DFT results

HSE06 run on Pd2Ga (Pnma) finished: lattice constant a = 5.574 Å, lattice constant b = 4.052 Å, lattice constant c = 7.782 Å [expt.: a = 5.483, b = 4.056, c = 7.786 Å (295 K, diffraction, on the paper's own axes)]
r2SCAN run on CdCl2-type NiI2 (No. 166) finished: lattice constant a = 3.962 Å, lattice constant c = 20.430 Å [expt.: a = 3.9 Å (rhombohedral layered, hexagonal setting, XRD)]
RPBE run on NaCl-type LuN finished: lattice constant a = 4.802 Å [expt.: a = 4.74 Å (B1)]
LAK run on hexagonal CuS finished: lattice constant a = 3.846 Å, lattice constant c = 16.699 Å [expt.: a = 3.8, c = 16.36 Å (covellite)]